First-principles data

ScNiC2 [P4/nmm]; MACE-MPA-0 (machine-learned potential); formation energy from the elements: -0.35 eV/atom
KNaCdSnS4(100) [I-4], 17.4 Å thick; sX-LDA; calculated direct band gap: 2.428 eV
Zr4PdAg intermetallic [P4/mmm], (110) surface, 9.3 Å thick; r2SCAN; average nearest-neighbor distance: 2.841 Å; z_max − z_min of the slab's atomic positions: 6.952 Å; minimum atomic pair distance r_min: 2.721 Å
FeIrGa intermetallic [P-62m], neutral O interstitial defect, 27 atoms per supercell; r2SCAN; max. displacement of host atoms: 0.437 Å
Mg2LaZn2Sn2 [R-3m], (11-20) surface, 7.0 Å film; r2SCAN; near-Fermi-level density of states (DOS, window half-width ≈ 0.2 eV): 0.356 states/eV per atom
Ra2ZnTeO6 [Fm-3m], neutral Li interstitial, 30-atom cell; r2SCAN; max. displacement of host atoms: 0.317 Å
ilmenite-type ZnSnO3 [R-3], Mn substituting for Sn, 1 in 8; HSE06; calculated largest gap near EF: 3.546 eV; calculated electronic gap between occupied and empty levels: 3.546 eV; net magnetic moment of the simulation cell (spin only): 3 Bohr magnetons; maximum site-projected spin moment: 2.794 Bohr magnetons; vs experimental value: undoped ZnSnO3 (R-3): band gap = 3.7 eV (powder, optical absorption)
zirconium tin sulfide (ZrSn3S8) [P3m1], In incorporated on the Sn sublattice (site 1 of 3), substitution level 1/9; rVV10; net magnetic moment of the simulation cell (spin only): 0.927 Bohr magnetons; maximum site-projected spin moment: 0.103 Bohr magnetons
NiCu2Sn4 [C2/m], (010) surface, 4.1 Å film; HSE06; calculated energy gap: 0.00 eV
Zr4FeAg intermetallic, (110) thin film, approximately 9 Å thick, with Hf on the outermost Zr sites; BEEF-vdW; E_vac − EF: 3.49 eV
rock-salt ScSe [Fm-3m], Rh substituting for Sc, 1 in 16; TM; near-Fermi-level density of states (DOS, window half-width ≈ 0.4 eV): 0.572 states/eV per atom
V4SO7 [Imm2], middle pair; HSE03 (remark: doubtful: it includes the strain energy of another functional's geometry); defect–defect interaction energy (negative if attractive): -2.257 eV
cobalt(II) oxide(10-10) [P63mc], 9.3 Å thick; PBEsol (remark: not the ground state); average nearest-neighbor distance: 1.862 Å; z_max − z_min of the slab's atomic positions: 8.608 Å; minimum atomic pair distance r_min: 1.827 Å
LaScNi2Ga2 [P-3m1]; PBEsol; near-Fermi-level density of states (DOS, window half-width ≈ 0.2 eV): 0.783 states/eV per atom
Pb5SSe2Te2 [C2/m], (010) surface, 4.4 Å film; HSEsol; ionisation energy: 5.07 eV
silver thiophosphate [Pmn21], Bi incorporated on the P sublattice, substitution level 1/4; r2SCAN; substitution energy: 1.72 eV